ordered Cd₀.₅Zn₀.₅Se (P-4m2, tetragonal)
functional: HSE06 hybrid DFT
calculated minimum direct band gap: 1.705 eV
measured: Cd0.5Zn0.5Se (alloy, F-43m): band gap 2.1 eV (experimental value quoted from Adachi's 2009 compilation)

GaAlAsSb (P3m1), -0.8% uniaxial strain along [0001]
functional: GW (G0W0@PBE)
calculated minimum direct band gap: 0.772 eV